cubic Laves phase CaRh2: theory against experiment

Lattice constant a
- calculated, DFT-PBE: 7.563 Å
- calculated, DFT-r2SCAN: 7.511 Å
- experiment: 7.51 Å (MgCu2 type)

Band gap
- calculated, vdW-DF-cx: 0.00 eV
- calculated, DFT-HSE06: 0.00 eV
- calculated, DFT-PBEsol: 0.00 eV
- calculated, BLYP: 0.00 eV
- calculated, DFT-r2SCAN: 0.00 eV
- calculated, r2SCAN+rVV10: 0.00 eV
- calculated, OFR2: 0.00 eV
- calculated, DFT-PBE: 0.00 eV
- calculated, HSEsol: 0.00 eV
- calculated, DFT (LDA): 0.00 eV
- calculated, LAK: 0.00 eV
- calculated, WC: 0.00 eV
- experiment: 0 eV (a metal, no gap)

Electron-phonon coupling
- calculated, linear response in r2SCAN: 1.76
- calculated, DFT-r2SCAN: 1.76
- calculated, linear response in PBEsol: 1.57
- experiment: 0.63 (polycrystal, by McMillan's formula, McMillan equation)

Superconducting temperature
- calculated, isotropic Eliashberg theory in PBEsol: 15.6 K
- calculated, r2SCAN, by Allen and Dynes formula: 17 K
- calculated, isotropic Eliashberg theory in r2SCAN: 16.8 K
- calculated, anisotropic Eliashberg theory in PBEsol: 15.9 K
- calculated, anisotropic Eliashberg theory in r2SCAN: 16.7 K
- calculated, r2SCAN, by McMillan's formula: 15 K
- calculated, DFT-r2SCAN: 17 K
- experiment: 6.4 K (C15)
- experiment: 5.13 K (by magnetisation, resistivity and heat capacity)